DFT results

crystal; symmetry; system; method; remark; result; lab value
orthorhombic RuCo2NiSi8; Cmmm; at 10 GPa; DFT-r2SCAN; -; volume 13 Å³/atom; -
rock-salt lead(II) telluride; -; -; DFT-PBEsol; -; Debye temperature derived from elastic moduli 185.6 K; Debye temperature = 125 K (cubic, single crystal)
La2PbHfO6; R-3; -; SevenNet-0 (machine-learned potential); -; volume 16 Å³/atom; -
LiNbO3-type TiFeO3; -; -; DFT-PBE; "not the ground state; doubtful"; "DOS within ~0.2 eV of EF 0.438 states/eV per atom; spin polarization around the Fermi energy -100 %"; -
Bi2SeTe2; -; sheet; PBE0@PBE; -; electron affinity (EA) 4.1 eV; -
C15 ZrZn2; Fd-3m; at 2 GPa; DFT-r2SCAN; -; "length of lattice vector a 7.304 angstrom; mass density 7.569 g cm⁻³; mean nearest-neighbour distance 2.731 angstrom; shortest center-to-vertex distance in the Zn coordination polyhedron 2.582 angstrom; distance from zinc to the furthest atom in its first coordination sphere 2.582 angstrom; volume change -1.667 %"; "ZrZn2 (MgCu2 type, Fd-3m) at ambient pressure: a = 7.381 Å; ZrZn2 (cubic, Fd-3m) at ambient pressure: density = 7.16 g/cm³"
B2 W0.5Mo0.5; -; -; DFT-PBEsol; -; volume 16 Å³/atom; -
monoclinic ordered Ge0.125Si0.875; Pm; on the lattice of SnSi7; DFT-r2SCAN; -; calculated VBM–CBM gap 0.6 eV; -
hexagonal ScRh6AsP3; P-6; -; SCAN; -; DOS within ~0.4 eV of EF 0.443 states/eV per atom; -
HgZn5Te6; Cm; -3% biaxial strain in the (100) plane, other dimensions held; DFT (LDA); -; harmonic mean of the directional hole effective masses 0.172 m0; -
B3BiAsSb; P3m1; -; DFT-PBEsol; -; B0 104 GPa; -
monoclinic RhCu2Al6; C2/m; at 10 GPa; DFT-r2SCAN; -; "distance from rhodium to the furthest atom in its first coordination sphere 2.737 angstrom; volume change -7.419 %"; -
cubic ZrIr4Ag; F-43m; -; AM05; -; DOS within ~0.2 eV of EF 1.106 states/eV per atom; -
trigonal ordered MoS1.75Se0.25; P3m1; at 2 GPa; HSE06@PBE; -; calculated VBM–CBM gap 1.0 eV; -
anatase TiO2; I41/amd; +1% biaxial strain in the (001) plane; PET-MAD-S 1.6 (machine-learned potential); -; volume 11 Å³/atom; unstrained TiO2 (I41/amd): volume = 12.01 Å³/atom (diffraction)
trigonal ZrTa2C3; P-3m1; +2.4% biaxial strain in the (0001) plane; DFT-r2SCAN; -; perpendicular strain ε⊥ along the (0001) normal -1.496 %; -
hexagonal Ba3SrTa2O9; P6_3/mmc; -; SCAN; doubtful; effective mass of electrons 1.25 m0; -
monoclinic ordered Hf0.25Zr0.75O2; C2/m; -3% uniaxial strain along [010]; PBE0@PBE; -; calculated VBM–CBM gap 6.3 eV; -
tetragonal YAlO3 (yttrium monoaluminate); I4/mcm; -; DFT-PBEsol; -; static relative permittivity 29; YAlO3 (Pnma): static permittivity = 16 (298 K)
HfS2 (hafnium disulphide); -; sheet, +3% uniaxial strain in its plane, at right angles to a shortest lattice vector, other dimensions held; DFT-PBE; -; lowest zone-centre optic mode frequency (negative when imaginary) 136.5 1/cm; -
MoSeTe; R3m; -; DFT (LDA); -; effective mass of electrons 0.52 m0; -
rhombohedral In5PAs2Sb2; R3m; -; DFT-PBE; -; heat of formation -0.2 eV per atom; -
AsSc3SeTe5; -; sheet; DFT-r2SCAN; -; calculated lowest direct bandgap 0.643 eV; -
Nb2Mo4IrPt; Pm; -0.8% uniaxial strain along [010]; DFT-r2SCAN; -; volume 16 Å³/atom; -
rhombohedral Cu2CdZn2O5; R3m; -; MACE-MPA-0 (machine-learned potential); -; "Voigt–Reuss–Hill shear modulus 24.49 GPa; polycrystalline Young's modulus (Hill) 68.50 GPa; c11 156.2 GPa; c12 92.44 GPa; c13 82.16 GPa; c33 189.8 GPa"; -
monoclinic HfTiV2O8; Cm; +2.4% biaxial strain in the (010) plane, other dimensions held; DFT-PBEsol; -; magnetic moment per atom 0.2 Bohr magnetons per atom; -
tetragonal Na4HgTl3; P-4m2; -; SCAN; doubtful; DOS within ~0.2 eV of EF 0.222 states/eV per atom; -
orthorhombic RbKS3; Cmc2_1; -; DFT (LDA); -; harmonic mean of the directional hole effective masses 2.666 m0; -
monoclinic InGaBP3; Cm; -; MACE-MPA-0 (machine-learned potential); -; volume 19 Å³/atom; -
HfTiSi4; Amm2; -1.5% uniaxial strain along [001]; DFT-PBE; -; volume 15 Å³/atom; -
tetragonal LaNbS4; I-4m2; at 3 GPa; MACE-MPA-0 (machine-learned potential); -; volume 27 Å³/atom; -
Ru3Al; Fm-3m; at 12 GPa; LAK; -; "DOS within ~0.2 eV of EF 0.689 states/eV per atom; average band velocity magnitude at EF 3.144 10⁵ m/s; spin polarization around the Fermi energy 65.38 %; largest atomic spin magnetic moment 1.726 Bohr magnetons"; -